| formula | symmetry | system | theory | remark | result | experiment |
|---|---|---|---|---|---|---|
| AlCdAsS(01-18) surface | #160 | - | r2SCAN+rVV10 | - | surface energy σ 0.82 J m-2 | - |
| ScAu7Sr20O32 | #121 | - | r2SCANh | - | V/N 15.0 Å³/atom | - |
| TaHfCO | #62 | spin polarization neglected | r²SCAN | - | heat of formation -1.53 eV/atom | - |
| Zn4TeSe3 | #215 | - | HSE | - | computed bandgap 2.13 eV | - |
| Zr4GaN3 | #194 | - | r²SCAN | - | heat of formation -1.62 eV/atom | - |
| K2Zn3Se4 | Ibam | - | r2SCAN+rVV10 | - | ρ_calc 4.34 g cm⁻³; energy above the convex hull of competing phases -5 meV atom⁻¹; cohesive energy 3.01 eV/atom | - |
| chromium monosilicide | #198 | - | r2SCANh | - | ρ_calc 5.33 g cm⁻³; energy above the convex hull of competing phases 84 meV atom⁻¹ | density = 5.43 g/cm³ (pycnometry) |
| PbGeB2O6(0001) surface | #148 | - | r²SCAN | - | surface energy σ 0.47 J m-2 | - |
| CaGeP2O8(20-1) surface | #15 | - | r²SCAN | - | surface energy σ 0.90 J m-2 | - |
| Al3Gd2 | #43 | - | r²SCAN | - | bulk modulus K 70 GPa | - |
| barium zirconium borate | #148 | - | r²SCAN | - | ρ_calc 4.37 g cm⁻³; energy above the convex hull of competing phases -23 meV atom⁻¹; cohesive energy 6.89 eV/atom | - |
| V2Ti3Si3 | #193 | - | r²SCAN | - | largest site-resolved magnetic moment 0.73 μ_B; magnetization 0.00 T; absolute DOS spin polarization at E_F 0.00 %; energy of the lowest non-ferromagnetic order relative to the ferromagnetic state -16 meV per magnetic atom | - |
| LaRh3Ga2 | P6/mmm | - | r²SCAN | - | surface energy γ of the lowest-energy face in its most stable termination 1.42 J m-2 | - |
| Zr3C2H | #164 | - | r²SCAN | - | heat of formation -0.84 eV/atom | - |
| TaHfN3 | #62 | lead substituting for tantalum | a hydrogen-like model (on r2SCAN's band mass) | a hydrogen-like estimate | acceptor energy level E_A measured from the top of the valence band 0.00 eV; trap depth of the deepest defect level, relative to the nearest band edge 0.00 eV | - |
| Ti2GeSi | #11 | oxygen interstitial | r²SCAN | - | E_bind (single O interstitial) 1.63 eV; relaxation volume of one O interstitial 10.6 Å³; change in total magnetic moment of the cell on adding one O atom 0.00 μ_B | - |
| NiTbGe | #62 | - | r²SCAN | - | ρ_calc 9.08 g cm⁻³; energy above the convex hull of competing phases -34 meV atom⁻¹; total DOS at the Fermi energy 0.59 per eV per atom | - |
| MnLaSi2 | #63 | - | r²SCAN | - | shear modulus G 62 GPa; tensile modulus 150 GPa | - |
| triiron aluminide | #166 | - | r²SCAN | - | bulk modulus K 163 GPa | Fe3Al (Fm-3m): bulk modulus = 144 GPa (single crystal, single-crystal elastic constants) |
| ZnSnAsP | Cc | - | r2SCAN+rVV10 | - | magnetic moment per atom 0.00 μB/atom | - |
| Sc3PN(130) surface | #63 | - | r2SCAN+rVV10 | - | E_vac − E_F 3.19 eV | - |
| stannite silver zinc tin sulfide | - | - | HSE06+D3 | - | computed bandgap 1.46 eV | - |
| M'-type thulium tantalate | - | - | r2SCAN+rVV10 | - | bulk modulus K 170 GPa | - |
| CdTl2GeTe4 | #121 | - | HSEsol | - | computed bandgap 0.60 eV | - |
| AgC3O3N2H3S | #14 | - | r2SCAN+D4 | - | heat of formation -0.38 eV/atom | - |
| W4TaN6 | #193 | - | r²SCAN | - | ρ_calc 14.13 g cm⁻³; energy above the convex hull of competing phases 79 meV atom⁻¹; cohesive energy 6.84 eV/atom; total DOS at the Fermi energy 0.16 per eV per atom | - |
| Nd2O4 | #12 | - | HSE | without LO-TO splitting | highest Γ-point phonon frequency 945 cm⁻¹ | - |
| Na2ZrO3 | C2/m | (021) surface | r²SCAN | - | surface energy σ 0.98 J m-2 | - |
| Bi3Pt(100) surface | #204 | - | RPBE | - | adsorption energy of OH calculated with the RPBE functional 0.35 eV; adsorption energy of OOH calculated with the RPBE functional 3.67 eV; E_ads(OH) − E_ads(OOH) (RPBE) -3.321 eV | - |
| AgCdAlS3 | Cm | - | r2SCAN+rVV10 | - | V/N 22.3 Å³/atom | - |
| Sm2(CN2)3 | R-3c | - | r2SCAN+rVV10 | 4f moments left out | magnetic moment per atom 0.00 μB/atom | - |
| Fe6Ga5 | C2/m | (021) surface | r²SCAN | - | E_vac − E_F 4.46 eV | - |